* PdAl (R$\bar{3}$m, #166), fixed AuAl cell: SevenNet-0 (machine-learned potential) elastic constant C44 36.75 GPa, Poisson's ratio (Hill average) 0.387, longitudinal speed of sound in a polycrystal 3.886 km/s, transverse speed of sound in a polycrystal 1.667 km/s, elastic Debye temperature 216.0 K
* Cu$_{2}$NiAl (Fm$\bar{3}$m, #225): DFT-PBEsol formation energy -0.2 eV/atom
* ZrVS$_{4}$, two-dimensional crystal: DFT-PBEsol work function 5.9 eV
* Ba-122 (Ba122), -0.8% strain applied along the [001] axis: DFT-PBEsol volume 19 Å³/atom [measured: unstrained BaFe2As2 (I4/mmm): volume = 20.43 Å³/atom (293 K, diffraction)]
* Cs3KAg2Sb2 (Pm): DFT-PBE shortest distance from Cs to its first shell of neighbours 3.845 Å, longest distance from Cs to its first shell of neighbours 4.892 Å
* magnesium plumbide (Mg$_{2}$Pb) (P$\bar{3}$m1, #164): PBEsol+D3(BJ) volume 24 Å³/atom [measured: Mg2Pb (Fm-3m): volume = 26.62 Å³/atom (diffraction)]
* CaLa$_{2}$TiO$_{6}$ (P2$_{1}$/c, #14): DFT-PBE (remark: doubtful: it includes the strain energy of another functional's geometry) formation energy -3.3 eV/atom
* cesium oxide (Cs$_{2}$O) (Pnnm, #58): DFT-r2SCAN density 4.752 g/cm³, mean distance to the nearest neighbour 2.825 Å, lattice constant b 7.178 Å, shortest distance from Cs to another atom 2.825 Å [measured: Cs2O (R-3m): density = 4.68 g/cm³]
* Ti$_{2}$PtNiSi$_{4}$ (Pm, #6), +0.5% isotropic strain within the (010) plane: PW91 density of states within about 0.2 eV of the Fermi level 0.605 states/eV per atom
* ZrTi$_{7}$N$_{4}$ (Cm, #8), +1% isotropic strain within the (001) plane: PET-OMat-S (machine-learned potential) energy relative to the unstrained cell 1.220 meV/atom, mean in-plane stress, positive in tension 2.806 GPa
* α-hafnium nitride bromide, under 8 GPa pressure: PBE+D3(BJ) lowest optical phonon at the zone centre (negative if imaginary) 49.24 cm⁻¹, mean electronic relative permittivity 6.234
* PtS (P42/mmc): WC computed band gap 0.4 eV [measured: optical gap = 0.8 eV (300 K, direct)]
* NiW$_{2}$ (Fm$\bar{3}$m, #225): EAM (force field) lowest optical phonon at the zone centre (negative if imaginary) 150.5 cm⁻¹
* iron metagermanate (FeGeO$_{3}$) (C2/c, #15): PET-OMat-S (machine-learned potential) (remark: doubtful: it relaxed to a cell whose proportions differ from the given one's by over 8%) volume 12 Å³/atom [measured: volume = 11.36 Å³/atom (diffraction)]
* HfVO4 (P-421m): DFT-r2SCAN (remark: doubtful: it includes the strain energy of another functional's geometry) formation energy -3.2 eV/atom
* silver sulfide bromide (Ag$_{3}$SBr) (R3, #146): DFT-r2SCAN (remark: without LO-TO splitting) highest zone-center phonon 268 cm-1
* BaAg$_{2}$TiSe$_{4}$ (I222, #23), -1% isotropic strain within the (001) plane: PET-MAD-S 1.6 (machine-learned potential) energy relative to the unstrained cell 1.019 meV/atom, mean in-plane stress, positive in tension -0.584 GPa
* VSiCSn (R3m, #160): vdW-DF-C09 (remark: doubtful: it includes the strain energy of another functional's geometry) formation energy 0.5 eV/atom
* TaAlF$_{5}$ (Immm, #71): PBE+D3(BJ) volume 14 Å³/atom
* GeSi2N4 (Pm), -3% uniaxial strain along [001]: HSE06@PBE computed band gap 5.0 eV
* MnCo (R$\bar{3}$m, #166), under uniaxial strain of +2% in the [11$\bar{2}$0] direction, other dimensions fixed: DFT-PBE density of states within about 0.4 eV of the Fermi level 1.635 states/eV per atom, spin polarisation near the Fermi level 6.58 %, largest spin moment on one atom 0.760 μB, energy relative to the unstrained cell 4.746 meV/atom, uniaxial stress, positive in tension 7.486 GPa
* GeSiO4 (Cmmm), -2% uniaxial strain along [100]: GW (G₀W₀@PBE) computed band gap 5.7 eV
* CoFe (R$\bar{3}$m, #166), under 7.5 GPa pressure: DFT-r2SCAN density of states within about 0.2 eV of the Fermi level 0.771 states/eV per atom, mean Fermi velocity 3.600 10⁵ m/s, spin polarisation near the Fermi level -66.22 %, largest spin moment on one atom 2.808 μB [measured: Fe0.5Co0.5 (alloy) at ambient pressure: ordered moment = 2.9 μB (for Fe, neutron diffraction)]
* Pb$_{2}$BiTaS$_{6}$ (C2/m, #12): PBE0 computed band gap 1.7 eV
* Al4PAs3 (Amm2), +5.4% shear strain between [001] and [010]: DFT-PBE energy relative to the unstrained cell 11.07 meV/atom, shear stress 2.879 GPa
* CrMo$_{3}$O$_{12}$ (Pm, #6), under uniaxial strain of +1% in the [010] direction, other dimensions fixed: vdW-DF2 computed smallest direct gap 1.317 eV
* HgMn$_{3}$Te$_{4}$ (P$\bar{3}$m1, #164), FM state: DFT (LDA) computed band gap 0.0 eV
* HZO (HfZrO$_{4}$) (Cmmm, #65): vdW-DF-cx energy relative to the I41/a structure 52.59 meV/atom
* Pb$_{2}$ZrNbO$_{6}$ (Pmm2, #25): DFT-PBEsol formation energy -2.3 eV/atom
* Ag$_{3}$SnP$_{7}$ (P2$_{1}$/m, #11), +1% isotropic strain within the (001) plane: DFT-PBEsol hole mass (harmonic mean over directions) 0.554 m_e, energy relative to the unstrained cell 1.910 meV/atom, mean in-plane stress, positive in tension 1.586 GPa
* CoNi$_{3}$ (R$\bar{3}$m, #166): PET-OMat-S (machine-learned potential) formation energy 0.0 eV/atom
* NiCu$_{2}$ (I4/mmm, #139): DFT-r2SCAN (remark: doubtful: it includes the strain energy of another functional's geometry) formation energy 0.0 eV/atom